PtRuGeSi (Pmn21) was studied in SevenNet-0 (machine-learned potential) (remark: without LO-TO splitting), where its highest zone-center phonon frequency equals 323 cm-1.
CuAu-I-type GaSb0.5As0.5 (+1.6% (100) biaxial strain) was studied in PET-OMat-S (machine-learned potential) (remark: without LO-TO splitting), where its highest zone-center phonon frequency equals 226 cm-1.
PbGe3Si2N8 (Pm) was studied in MACE-MPA-0 (machine-learned potential) (remark: without LO-TO splitting), where its highest zone-center phonon frequency equals 828 cm-1.
ordered Sn0.5Ge0.25Si0.25 (P3m1) was studied in PBE (remark: without LO-TO splitting), where its highest zone-center phonon frequency equals 326 cm-1.
BAl3As4 (P-4m2) was studied in PET-OMAD-S (machine-learned potential) (remark: without LO-TO splitting), where its highest zone-center phonon frequency equals 570 cm-1.
Within PBEsol, AuLiCl2 (P4/mmm) (remark: without LO-TO splitting) is found to have a highest zone-center phonon frequency of 222 cm-1.
Within PBEsol, rutile CoF2 (keeping the MnF2 lattice) (remark: without LO-TO splitting) is found to have a highest zone-center phonon frequency of 390 cm-1.
Within PBE, rocksalt TiC (Fm-3m) (remark: without LO-TO splitting) is found to have a highest zone-center phonon frequency of 512 cm-1.
TaNiSi2 (Pmn21) was studied in MACE-MPA-0 (machine-learned potential) (remark: without LO-TO splitting), where its highest zone-center phonon frequency equals 378 cm-1.
Within PBE, ZnS (P3m1) (remark: without LO-TO splitting) is found to have a highest zone-center phonon frequency of 326 cm-1. When ZnS (F-43m) is measured, the highest zone-centre phonon is 277 cm⁻¹ (Raman scattering at room temperature).
Pt3Sb2Se2 (I213) was studied in MACE-MPA-0 (machine-learned potential) (remark: without LO-TO splitting), where its highest zone-center phonon frequency equals 210 cm-1.
Within LDA, rock-salt ZrS (Fm-3m) (remark: without LO-TO splitting) is found to have a highest zone-center phonon frequency of 270 cm-1.
Within MACE-MPA-0 (machine-learned potential), AlSb (remark: without LO-TO splitting) is found to have a highest zone-center phonon frequency of 275 cm-1. In the lab, AlSb (F-43m) shows a highest zone-centre phonon of 319 cm⁻¹ (infrared reststrahlen reflectivity).
Within PET-OMat-S (machine-learned potential), tetragonal TiPbO3 (remark: without LO-TO splitting) is found to have a highest zone-center phonon frequency of 754 cm-1. When it is measured, the highest zone-centre phonon is 794 cm⁻¹ (tetragonal, single crystal, A1(LO3) mode, Raman).
Within PET-OMAD-S (machine-learned potential), Ti2LaKO6 (Amm2) (remark: without LO-TO splitting) is found to have a highest zone-center phonon frequency of 712 cm-1.
Within PET-OMat-S (machine-learned potential), YMn2Al3 (P6/mmm) (remark: without LO-TO splitting) is found to have a highest zone-center phonon frequency of 364 cm-1.
Li2O (Fm-3m) (+1.2% (001) biaxial strain) was studied in PBEsol (remark: without LO-TO splitting), where its highest zone-center phonon frequency equals 539 cm-1. Experiment gives unstrained Li2O (antifluorite, Fm-3m) a highest zone-centre phonon of 520 cm⁻¹ (powder, Raman spectroscopy).
Within PBE, BAlAsSb (R3m) (remark: without LO-TO splitting) is found to have a highest zone-center phonon frequency of 586 cm-1.
AlCuCdNi (F-43m) was studied in MACE-MPA-0 (machine-learned potential) (remark: without LO-TO splitting), where its highest zone-center phonon frequency equals 258 cm-1.
Within MACE-MPA-0 (machine-learned potential), TlInP2 (P4/mmm) (remark: without LO-TO splitting) is found to have a highest zone-center phonon frequency of 331 cm-1.
ordered Sr0.5Ca0.5 (P4/mmm) was studied in PBEsol (remark: without LO-TO splitting), where its highest zone-center phonon frequency equals 143 cm-1.
Within PBEsol, lonsdaleite Si (+1.5% (0001) biaxial strain) (remark: without LO-TO splitting) is found to have a highest zone-center phonon frequency of 496 cm-1. Experiment gives unstrained Si (4-layer polytype, P63/mmc) a highest zone-centre phonon of 516 cm⁻¹ (powder, Raman at room temperature).
PtK2C2 (P-3m1) (+3% strain along [11-20], no Poisson relaxation) was studied in PBE (remark: without LO-TO splitting), where its highest zone-center phonon frequency equals 1775 cm-1. In the lab, unstrained PtK2C2 (P-3m1) shows a highest zone-centre phonon of 1840 cm⁻¹ (powder, Raman).
ZnSnO2 (P4mm) was studied in PBE+D3(BJ) (remark: without LO-TO splitting), where its highest zone-center phonon frequency equals 515 cm-1.